Calculated properties

## Mg2Zn2S3Se (Amm2), -1% biaxial strain in the (100) plane
HSE06@PBE results
calculated minimum direct band gap: 3.217 eV

## ScYN2 (P3m1)
DFT-HSE06 results
calculated minimum direct band gap: 2.955 eV

## defect chalcopyrite Al2CdTe4, [100] axis strained uniaxially by +1%
PBE0@PBE results
calculated minimum direct band gap: 2.933 eV

## cubic perovskite MgRbF3 (Pm-3m)
DFT-HSE06 results
calculated minimum direct band gap: 9.657 eV

## MgZn4O5 (R3m)
DFT-r2SCAN results
calculated minimum direct band gap: 1.372 eV
measured: Zn0.8Mg0.2O (alloy, Fm-3m): smallest direct gap = 4.73 eV (film, abstract says band gap)

## MgB2SnO6 (R-3), fixed MgB2TiO6 cell
DFT-PBEsol results
calculated minimum direct band gap: 4.340 eV

## GaIn3O6 (R3), -1.2% equibiaxial strain in (0001)
HSEsol results
calculated minimum direct band gap: 2.751 eV

## defect chalcopyrite In2HgSe4, -0.75% equibiaxial strain in (001)
DFT-PBE results
calculated minimum direct band gap: 0.607 eV
measured: unstrained In2HgSe4 (I-4): band gap = 1.58 eV (experimental column of Table 2)

## Sr2OS (R-3m)
PBE0@PBE results
calculated minimum direct band gap: 4.784 eV

## Ga2PAs (P3m1), fixed Al2PAs cell
PBE0@PBE results
calculated minimum direct band gap: 2.221 eV
measured: GaP0.5As0.5 (alloy, F-43m): smallest direct gap = 2.04 eV (polycrystal, 1e+17 carriers per cm³, 300 K, electroreflectance)

## Al4GaIn3O12 (R3)
DFT-HSE06 results
calculated minimum direct band gap: 4.480 eV

## Y2InGaO6 (P-6m2), +2% biaxial strain in the (0001) plane
mBJ results
calculated minimum direct band gap: 4.532 eV

## GeSb2Te4, sheet, biaxial in-plane strain ε = +2%
DFT-PBE results
remark: doubtful: the gap is so narrow that the bands may be crossed or inverted
calculated minimum direct band gap: 0.449 eV

## InAlN2 (Cm), -0.75% equibiaxial strain in (001)
DFT-HSE06 results
calculated minimum direct band gap: 2.359 eV
measured: Al0.5In0.5N (alloy, wurtzite, P63mc): optical gap = 2.56 eV (film, sputtered on sapphire, degenerate n-type 10^20-10^21 cm-3, Burstein-Moss shifted)

## HfSSe (P3m1), shear strain of +2.25% between the [1-100] and [0001] directions
DFT-HSE06 results
calculated minimum direct band gap: 2.437 eV

## RbLaS2 (R-3m), -0.8% uniaxial strain along [0001]
HSE06@PBE results
calculated minimum direct band gap: 3.828 eV

## Zn2Hg3MgS6 (P3m1), [0001] axis strained uniaxially by -1.5%
HSE06@PBE results
calculated minimum direct band gap: 1.274 eV

## CdMgZn2Se4 (P-42m), +1.6% biaxial strain in the (110) plane
DFT-PBE results
calculated minimum direct band gap: 1.066 eV

## GeBi3SbSe7 (P3m1)
HSEsol results
remark: doubtful: the step to a band edge, which was taken from another method's bands, may not hold here
calculated minimum direct band gap: 0.432 eV

## SiGeN2O (P21), +2% biaxial strain in (100), no Poisson relaxation
DFT-PBEsol results
calculated minimum direct band gap: 3.426 eV

## PtSnZr2S8, sheet
PW91 results
calculated minimum direct band gap: 1.079 eV

## CsPbClI2 (P4/mmm)
DFT (LDA) results
calculated minimum direct band gap: 1.379 eV

## HfP2S6 (Fdd2), -1% equibiaxial strain in (001)
DFT-PBEsol results
calculated minimum direct band gap: 2.320 eV

## Al2GeSiO7 (Cm), +0.5% equibiaxial strain in (001)
DFT-PBE results
calculated minimum direct band gap: 3.487 eV

## Hf2SrBaO6 (Amm2)
HSE06@PBE results
calculated minimum direct band gap: 5.717 eV

## MgF2 (P42/mnm), fixed MnF2 cell
PBE+U results
calculated minimum direct band gap: 5.912 eV

## MoWSe4 (Pmmn), +1% equibiaxial strain in (010)
HSEsol results
calculated minimum direct band gap: 1.647 eV
measured: unstrained MoWSe4 (alloy, P63/mmc): smallest direct gap = 1.56 eV (optical absorption at room temperature)

## InNa3F6 (Fm-3m)
HSE06@PBE results
calculated minimum direct band gap: 6.998 eV

## ZB InP, -4.5% equibiaxial strain in (001)
GW (G0W0@PBE) results
calculated minimum direct band gap: 0.998 eV
measured: unstrained InP (F-43m): band gap = 1.35 eV (300 K)

## Sc2O3 (R-3c), pressurized to 2 GPa
DFT-HSE06 results
calculated minimum direct band gap: 6.253 eV
measured: Sc2O3 (Ia-3) at ambient pressure: band gap = 6.3 eV

## ZrGeO4 (Cmmm), pressurized to 1.5 GPa
GW (G0W0@PBE) results
calculated minimum direct band gap: 2.862 eV

## ZrO2 (P42/nmc), +1% uniaxial strain along [100]
GLLB-SC results
calculated minimum direct band gap: 7.250 eV
measured: ZrO2 (tetragonal, P42/nmc): smallest direct gap = 5.87 eV (film, nanostructure, 5 nm layers in Al2O3 nanolaminate, Al2O3 absorption subtracted, optical transmission and reflection)